{"formula": "LiAuB2C2", "sg": "P-3m1", "xc": "GGA-PBEsol", "atomic volume [Å³/atom]": 10.3}
{"formula": "BP₂Sb", "sg": "No. 164", "xc": "rev-vdW-DF2", "atomic volume [Å³/atom]": 17.6}
{"formula": "C₂Ge₂PbSi₃", "sg": "No. 35", "case": "-3% axial strain in the [001] direction", "xc": "r²SCAN", "maximum first-shell Pb–neighbour separation r_max [Å]": 2.663, "average transverse strain [%]": 0.846}
{"formula": "Ni", "xc": "WC", "atomic volume [Å³/atom]": 10.5, "lab value": "volume = 10.94 Å³/atom (293 K, diffraction)"}